Calculated properties

Formula  Symmetry  Case  Functional  Remark  VBM depth below vacuum [eV]  experiment
Ga4Te2SeS  -  2D sheet  DFT-LDA  doubtful  5.6  -
MgZn3O4  Cm  (010) surface, 4.9 Å film  vdW-DF-cx  -  5.8  -
Al5InN6 (aluminum indium nitride)  P31m, no. 157  (10-10) face, 9.6 Å film  HSE06@PBE  -  6.9  -
Mg2Cl3Br (11-20) surface  P-6m2, no. 187  6.5 Å film  DFT-LDA  -  6.7  -
MoWSe4  -  sheet  DFT-LDA  -  5.5  -
GaInO3 (gallium indium oxide)  R3c, no. 161  (11-20) face, 5.3 Å film  r²SCAN  -  7.0  -
ZnHgSSe (11-20) surface  P3m1, no. 156  6.1 Å film  rSCAN  -  6.1  -
Ga2SeS  Pmn21  (100) surface, 9.3 Å film  DFT-LDA  -  5.3  -
wurtzite-derived MgGeN2 (100) surface  -  13.9 Å film  LAK  -  5.1  -
zinc-blende SnGe (110) surface  -  4.3 Å film, hydrogen-capped  GGA-PBEsol  -  4.9  -
zinc-blende ZnSe (110) surface  -  8.1 Å film  GGA-PBE  -  5.7  ionisation energy = 6.82 eV ((110) face)
Pb3S2Se  P-3m1  (11-20) surface, 4.3 Å film  HSE  -  5.3  -
hexagonal GeO2 (0001) surface  -  7.7 Å film  GGA-PBE  -  8.2  -
CaAl2PbSi (calcium aluminum lead silicide)  P3m1, no. 156  (11-20) face, 8.7 Å film  PBE+D3(BJ)  -  3.7  -
Hg2SSe  P3m1  (11-20) surface, 8.7 Å film  GGA-PBEsol  -  5.7  -
YSc2AlN4  C2/m  (010) surface, 4.8 Å film  GGA-PBEsol  -  3.2  -
zinc-blende BAs (110) surface  -  20.4 Å film  DFT-LDA  -  5.2  -
HgCd3SeTe3 (11-20) surface  R3m, no. 160  11.3 Å film  GGA-PBEsol  -  5.2  -
CdZnTe2 (cadmium zinc telluride)  P3m1, no. 156  (11-20) face, 4.4 Å film  r²SCAN  -  5.9  -
γ-GaSe  -  2D sheet, 2 layers  r²SCAN+rVV10  -  5.7  GaSe (P-6m2): ionisation energy = 5.4 eV (ultraviolet photoemission in ultrahigh vacuum)
InGaSb2  P3m1  (11-20) surface, 6.8 Å film  vdW-DF-cx  -  4.8  -
zinc-blende InSb (110) surface  -  6.9 Å film  GGA-PBEsol  -  4.6  ionisation energy = 4.77 eV (single crystal, (110) face, 300 K, p-type, 5e14 cm-3, photoelectric emission)
SnCdTe2 (tin cadmium telluride)  R-3m, no. 166  (11-20) face, 4.4 Å film  GGA-PBEsol  -  4.9  -
AlTaO4 (aluminum tantalum oxide)  C2/m, no. 12  (100) face, 11.6 Å film  DFT-LDA  -  7.8  -